Al2Ag4Y3 [C2/m] was studied in HSE, where its E_form equals -0.39 eV atom⁻¹. YAgRb2F6 [Fm-3m] was studied in PET-MAD-S 1.6 (machine-learned potential), where its E_form equals -3.21 eV atom⁻¹. Co2LaGe2 [I4/mmm] was studied in MS0 (remark: doubtful: it includes the strain energy of another functional's geometry), where its E_form equals -0.63 eV atom⁻¹. Within PET-OMat-S+D3(BJ) (machine-learned potential), C10H4Cl2N4S4 [P2_1/c] is found to have an E_form of 0.05 eV atom⁻¹. Within r²SCAN, Pt7Nb [Fm-3m] is found to have an E_form of -0.31 eV atom⁻¹. TiSn2Ge3Se12 [P1] was studied in GGA-PBEsol, where its E_form equals -0.30 eV atom⁻¹. Within RPA@r²SCAN, Al2Ru [Fddd] is found to have an E_form of -0.72 eV atom⁻¹. Within HSE, InB2NSb2 [P3m1] is found to have an E_form of 0.19 eV atom⁻¹. AlMnNb [P6_3/mmc] (ferromagnetically ordered) was studied in rev-vdW-DF2 (remark: doubtful: it includes the strain energy of another functional's geometry), where its E_form equals -0.16 eV atom⁻¹. Within LDA, TiSn2Se5Te [P3m1] (remark: doubtful: it includes the strain energy of another functional's geometry) is found to have an E_form of -0.52 eV atom⁻¹. Within SevenNet-0 (machine-learned potential), Cr4W5 [I4/mmm] is found to have an E_form of -0.10 eV atom⁻¹. Cu4NiCo5 [P3m1] was studied in HSE (remark: doubtful), where its E_form equals 0.01 eV atom⁻¹. SnInSb [F-43m] was studied in PET-OMAD-S (machine-learned potential), where its E_form equals 0.16 eV atom⁻¹. Ni3Hf5 [P4/mmm] was studied in r²SCAN, where its E_form equals -0.33 eV atom⁻¹. Within r²SCAN, AlGaInAs3 [I4mm] is found to have an E_form of -0.17 eV atom⁻¹. C3H6S [P2_1/c] was studied in r²SCAN+D3(BJ), where its E_form equals -0.10 eV atom⁻¹. Within HSE, NiZnCe2N [P4/mmm] is found to have an E_form of -0.42 eV atom⁻¹. Within GGA-PBEsol, La5SeP4 [R-3m] is found to have an E_form of -1.70 eV atom⁻¹. Within MS1, CdBaCs2As2 [C2] (remark: doubtful: it includes the strain energy of another functional's geometry) is found to have an E_form of -0.63 eV atom⁻¹. In experiments on MnB2 (hexagonal, P6/mmm), the formation enthalpy is -94.1 kJ/mol (298.15 K). Within GGA-PBEsol, MnB2 [R-3m] is found to have an E_form of -0.38 eV atom⁻¹. Within HSE, AlInLi2SSe3 [P1] is found to have an E_form of -1.15 eV atom⁻¹. Experiment gives HgS (α (cinnabar), P3121) a formation enthalpy of -0.302 eV/atom (298 K). Within GGA-PBEsol, HgS [P42/mnm] is found to have an E_form of -0.15 eV atom⁻¹. Within optB88-vdW, AlCu3Ti2 [Cmmm] (remark: doubtful: it includes the strain energy of another functional's geometry) is found to have an E_form of -0.14 eV atom⁻¹. Ca6SiGeO2 [P4/mmm] was studied in BEEF-vdW, where its E_form equals -1.55 eV atom⁻¹. Measurements on TiNi2In (Fm-3m) find a formation enthalpy of -114 kJ/mol (298 K, direct reaction calorimetry). TiNi2In [P4/mmm] was studied in RPA@r²SCAN, where its E_form equals -0.36 eV atom⁻¹. Within GGA-PBEsol, PdCoFe [Pnma] is found to have an E_form of 0.06 eV atom⁻¹. In experiments on SiC (P63mc), the formation enthalpy is -65.2 kJ/mol (6H, 298 K). 6H-SiC [P63mc] (started as P63mc) was studied in r²SCAN, where its E_form equals -0.36 eV atom⁻¹. Pd6TaMg [P4/mmm] was studied in rev-vdW-DF2, where its E_form equals -0.52 eV atom⁻¹. CdNiO2 [Pmmm] was studied in GGA-PBEsol, where its E_form equals -0.65 eV atom⁻¹. Within OFR2, BiNb2N6 [C2/m] (remark: doubtful: it includes the strain energy of another functional's geometry) is found to have an E_form of 0.25 eV atom⁻¹. MgCdHg4Se2Te4 [C2] was studied in HSE, where its E_form equals -0.40 eV atom⁻¹. PtZr3S6Se2 [P3m1] was studied in MACE-MPA-0 (machine-learned potential) (remark: doubtful: it includes the strain energy of another functional's geometry), where its E_form equals -1.19 eV atom⁻¹.